Computed values

Within r²SCAN, MnCN<sub>2</sub> (I-42d, No. 122) is found to have an atomic volume of 7.9 A^3/atom. Ca2OBr2 (Ibam) was studied in r²SCAN, where its atomic volume equals 23.9 A^3/atom. As measured, NiSi (Pnma) has a volume of 12.10 Å³/atom (diffraction). MnP-type NiSi (Pnma) was studied in PBEsol, where its atomic volume equals 11.8 A^3/atom. Within r2SCAN+rVV10, InTaN2 (I-42d) is found to have an atomic volume of 18.3 A^3/atom. HgAs2 (P-3m1) was studied in r²SCAN, where its atomic volume equals 28.4 A^3/atom. FeTa<sub>4</sub>P (P4/mcc, No. 124) was studied in r²SCAN, where its atomic volume equals 15.6 A^3/atom. WAl<sub>2</sub>CN<sub>2</sub> (R3m, No. 160) was studied in r²SCAN, where its atomic volume equals 10.4 A^3/atom. Within r2SCAN+rVV10, NiAs-type ScTe (P6<sub>3</sub>/mmc, No. 194) is found to have an atomic volume of 25.3 A^3/atom. CrH<sub>3</sub> (R-3c, No. 167) was studied in r²SCAN, where its atomic volume equals 8.0 A^3/atom. Within r2SCAN+U, CuTlO (R-3c, No. 167) is found to have an atomic volume of 19.7 A^3/atom. ZnAg<sub>2</sub>SiTe<sub>4</sub> (I-4, No. 82) was studied in r²SCAN, where its atomic volume equals 29.9 A^3/atom. Al2CS (R-3m) was studied in rev-vdW-DF2, where its atomic volume equals 15.5 A^3/atom. Experiment gives BiBO3 (P21/c) a volume of 13.07 Å³/atom (diffraction). Within r²SCAN, BiBO3 (Cc) is found to have an atomic volume of 12.9 A^3/atom. In experiments on LiCoO2 (R-3m), the volume is 8.06 Å³/atom (diffraction). Within r2SCAN+U, layered LiCoO2 is found to have an atomic volume of 8.0 A^3/atom. Within HSE06, Al<sub>2</sub>InAuPd<sub>2</sub>Ti<sub>3</sub>Li<sub>2</sub> (Imm2, No. 44) is found to have an atomic volume of 15.9 A^3/atom. Sn<sub>3</sub>Cd<sub>3</sub>Cu<sub>2</sub>Rb<sub>10</sub>Sb<sub>2</sub> (Cmcm, No. 63) was studied in r²SCAN, where its atomic volume equals 39.7 A^3/atom. Within r²SCAN, Ni<sub>2</sub>ScSi (P6<sub>3</sub>/mmc, No. 194) is found to have an atomic volume of 13.6 A^3/atom. NbHo<sub>3</sub>O<sub>7</sub> (P2<sub>1</sub>/c, No. 14) was studied in PBEsol, where its atomic volume equals 13.2 A^3/atom. CdAgRbTe<sub>2</sub> (Pnma, No. 62) was studied in HSE06+D3, where its atomic volume equals 30.2 A^3/atom. Within HSEsol, SnMgLi<sub>2</sub>GeTe<sub>4</sub> (R3m, No. 160) is found to have an atomic volume of 25.7 A^3/atom. Al<sub>12</sub>Fe<sub>7</sub>WSi<sub>10</sub> (R3, No. 146) was studied in r²SCAN, where its atomic volume equals 13.6 A^3/atom. Within r²SCAN, InCu<sub>2</sub>Sc<sub>2</sub> (P4/mbm, No. 127) is found to have an atomic volume of 17.9 A^3/atom. VTaTiO<sub>6</sub> (I4<sub>1</sub>md, No. 109) was studied in r2SCAN+U, where its atomic volume equals 10.9 A^3/atom. In the lab, ReBiO4 (Cmcm) shows a volume of 13.20 Å³/atom (diffraction). ReBiO<sub>4</sub> (Cmcm, No. 63) was studied in r²SCAN, where its atomic volume equals 13.3 A^3/atom. Within r²SCAN, SnFeCuLiS<sub>4</sub> (Pc, No. 7) is found to have an atomic volume of 20.6 A^3/atom. Within r²SCAN, SnIn<sub>3</sub>O<sub>6</sub> (R-3, No. 148) is found to have an atomic volume of 14.1 A^3/atom. Within r²SCAN, Ni<sub>6</sub>LiO<sub>7</sub> (C2/m, No. 12) is found to have an atomic volume of 8.8 A^3/atom. Within r²SCAN, Mo5B6 (Cmmm) is found to have an atomic volume of 9.8 A^3/atom. Within r²SCAN, Ni<sub>4</sub>MgDy (F-43m, No. 216) is found to have an atomic volume of 13.8 A^3/atom. Within r²SCAN, RuCo<sub>3</sub>B<sub>5</sub> (Cmcm, No. 63) is found to have an atomic volume of 7.9 A^3/atom. When Nb2BaO6 (P21/c) is measured, the volume is 13.86 Å³/atom (diffraction). Within r2SCAN+rVV10, Nb<sub>2</sub>BaO<sub>6</sub> (Pbam, No. 55) is found to have an atomic volume of 13.7 A^3/atom. Within r²SCAN, Ni<sub>5</sub>Ge<sub>3</sub> (Cm, No. 8) is found to have an atomic volume of 12.3 A^3/atom.